At the r²SCAN level, wurtzite-derived Mg2SbN3(100) surface shows a surface energy σ of 1.4 J/m^2.
According to r²SCAN, B2 MnZn in Pm-3m has a density of 7.09 g/cm^3, a decomposition energy (negative if stable) of -11 meV atom⁻¹, an atomization energy per atom of 2.46 eV per atom and an electronic density of states at the Fermi level N(E_F) of 0.38 per eV per atom.
At the r²SCAN level, FeZn in P4/mmm shows a magnetization M of 1.3 μB per atom.
At the r2SCAN+U level, BaSrCu2O4 in P4/mmm shows a cell volume per atom of 14 Å³ per atom.
At the HSE level, NASICON-type Ti2(PO4)3 shows a cell volume per atom of 14 Å³ per atom.
According to r²SCAN, TiV3 in Cmmm has a ΔH_f of 0.1 eV per atom.
According to r²SCAN, Cu2SiS3 in Cmc2_1 has a cell volume per atom of 17 Å³ per atom.
According to DD-r2SCANH with spin-orbit coupling, Sr2Zr7O16 in R-3 has a DD-r2SCANH minimum direct gap minus fundamental gap of 0.17 eV.
At the r2SCAN+rVV10 level, Nb2CuSi2 in Immm shows a density of 7.04 g/cm^3, a decomposition energy (negative if stable) of 25 meV atom⁻¹, an atomization energy per atom of 6.03 eV per atom and an electronic density of states at the Fermi level N(E_F) of 0.42 per eV per atom.
According to Boltzmann equation in r2SCAN, PbTi2O6 in P-31m (temperature: 300) has an orientation-averaged phonon thermal conductivity at room temperature from r²SCAN Boltzmann transport calculations of 6.96 W/mK, a lowest directional κ_L at room temperature (r2SCAN) of 6.55 W/mK, a κ_L,max/κ_L,min (r2SCAN, 300 K) of 1.09, a mean fractional phonon linewidth ⟨Γ/ω⟩ at room temperature from r²SCAN of 4.4 % and a wave-like tunneling fraction of the lattice thermal conductivity at room temperature from the Boltzmann transport equation with r2SCAN of 7.94 %.
At the HSE level, Ca3MgO4 in Cmmm shows a calculated minimum vertical gap between the valence and conduction bands of 5.67 eV.
According to r²SCAN, In2BiSb in I-42d (remark: only rough, in a semimetal) has a ratio of the two largest principal plasma energies (smaller/larger) of 0.97.
At the rev-vdW-DF2 level, Ba8Pt3Ag in R-3m shows a density of 5.53 g/cm^3, a decomposition energy (negative if stable) of 21 meV atom⁻¹ and an electronic density of states at the Fermi level N(E_F) of 0.77 per eV per atom.
Experimentally, MgWO4 (P2/c) has a refractive index of 2.016 (at 1064 nm, middle principal value, prisms). At the HSE06, of the electrons alone, at long wavelengths level, wolframite-type MgWO4 shows a Δn of 0.181 and a real part of the refractive index of 1.972.
According to r²SCAN, ScCu4Si2 in P4_2/mnm has a calculated E_gap of 0.0 eV.
According to r2SCAN+rVV10, In2Te2S in Imm2 has a magnetization M of 0.0 μB per atom.
When K2NaInP2 (Ibam) is measured, the volume is 27.34 Å³/atom (diffraction). At the HSE level, K2NaInP2 in Ibam shows a cell volume per atom of 28 Å³ per atom.
At the r²SCAN level, PdIr2F9 in P321 (remark: without scattering by electrons or spins) shows a BTE-calculated LTC along the a axis at room temperature using r2SCAN of 3.04 W/mK, a κ_L along b at room temperature (r2SCAN, phonon BTE) of 3.04 W/mK, a lattice thermal conductivity along the c axis at room temperature (BTE, r2SCAN) of 5.38 W/mK, a directionally averaged lattice thermal conductivity κ_l at room temperature for a monoisotopic composition (Peierls–Boltzmann equation, r2SCAN) of 3.84 W/mK and a phonon thermal conductivity κ_ph in the direction where it is highest, from the Boltzmann equation with r2SCAN at room temperature of 5.38 W/mK.
At the GGA-PBEsol level, MgGa10O16 in R3m (temperature: 300, grain: 20) shows a phonon thermal conductivity κ_ph in the best heat-conducting direction at room temperature (Boltzmann transport, PBEsol functional) of 12.41 W/mK, an average lattice thermal conductivity of the isotopically pure crystal at room temperature (BTE, PBEsol) of 12.09 W/mK, a four-phonon scattering fraction for heat-carrying phonons at room temperature (BTE, PBEsol) of 4.2 %, a PBEsol BTE phonon MFP at 50% thermal conductivity accumulation at room temperature of 99.4 nm, a κ_lat (a axis, 300 K, PBEsol BTE) of 11.80 W/mK and a κ_L along b at room temperature (BTE, PBEsol) of 11.80 W/mK.
At the r2SCANh level, Mg2ZrO4 in C2/m shows a ΔH_f of -3.2 eV per atom.
At the r²SCAN level, Zr3Si(310) surface in P4_2/n shows a surface energy σ of 2.0 J/m^2.
At the r²SCAN level, NaCl-type LuS shows a magnetization M of 0.0 μB per atom.
At the r²SCAN level, Sc4ZnIn3 in P4/mmm shows a cell volume per atom of 21 Å³ per atom.
At the HSE level, SrBiVO5 in P-1 shows a calculated minimum vertical gap between the valence and conduction bands of 4.19 eV and a calculated E_gap with SO coupling of 3.91 eV.